Simulation summary

At the r²SCAN level, NaMgAs (space group P4/nmm, No. 129) shows an average volume per atom of 23 Å^3/atom. When NaMgAs (P4/nmm) is measured, the volume is 23.18 Å³/atom (diffraction).
According to r²SCAN, TcFe14Co (space group Cmmm, No. 65) has an average volume per atom of 12 Å^3/atom.
At the HSE06 level, Y4Cu4W7O28(SO4) (space group P1, No. 1) shows an average volume per atom of 12 Å^3/atom.
According to r2SCAN+rVV10, SrIn3 (space group P63/mmc) has an average volume per atom of 28 Å^3/atom.
At the r²SCAN level, SnTaO3 (space group C2, No. 5) shows an average volume per atom of 17 Å^3/atom. Experiment gives SnTaO3 (Pm-3m) a volume of 11.68 Å³/atom (diffraction).
At the r2SCAN+rVV10 level, Mg2GeSe4 (space group Pnma) shows an average volume per atom of 24 Å^3/atom.
According to r²SCAN, Bi15Mg32VO72 (space group P3) has an average volume per atom of 11 Å^3/atom.
At the r²SCAN level, ScAl3N4 (space group Amm2, No. 38) shows an average volume per atom of 11 Å^3/atom.
According to HSE06+D3, brucite Mg(OH)2 has an average volume per atom of 8 Å^3/atom. Experimentally, it has a volume of 8.15 Å³/atom (diffraction).
At the r2SCAN+rVV10 level, CaMgBi2 (space group P4/nmm, No. 129) shows an average volume per atom of 29 Å^3/atom.
According to r2SCAN+rVV10, MnSn2Br6 (space group C2/m, No. 12) has an average volume per atom of 29 Å^3/atom.
At the r²SCAN level, HfFe4Ge2 (space group P42/mnm, No. 136) shows an average volume per atom of 14 Å^3/atom.
According to r2SCAN+rVV10, Sc2NiGe (space group P21/m) has an average volume per atom of 18 Å^3/atom.
At the r2SCAN+rVV10 level, Nb2H (space group C222, No. 21) shows an average volume per atom of 13 Å^3/atom.
At the r2SCAN+rVV10 level, Li2PdP2O7 (space group Imma, No. 74) shows an average volume per atom of 12 Å^3/atom. When Li2PdP2O7 (Imma) is measured, the volume is 11.42 Å³/atom (diffraction).
According to r²SCAN, Sr3TeO4I2 (space group Amm2, No. 38) has an average volume per atom of 23 Å^3/atom.